First-principles data

* Y$_{2}$Au$_{2}$Bi in P4/mbm, no. 127, (1 0 1) surface plane, d$_{slab}$ = 10.3 Å: EV93 calculated band gap 0.00 eV
* Ca$_{4}$IrO$_{6}$ in R$\bar{3}$c, no. 167, P$_{\mathrm{O}}$ defect, dopant: P, 8.33%: r2SCAN+D3(BJ)-ATM net spin moment of the cell 1 μB, largest spin moment on one atom 0.240 μB
* InGa3TeSe2S in Pm: HSE06+D3 mean distance from Ga to its 4 nearest neighbours 2.492 Å, mean distance from In to its 4 nearest neighbours 2.634 Å
* YTaO4 in I41md, (110) surface, 12.2 Å film: DFT (r2SCAN) calculated smallest direct gap 4.059 eV [observed: bulk YTaO4 (C2/c): band gap = 5.0 eV (transmittance)]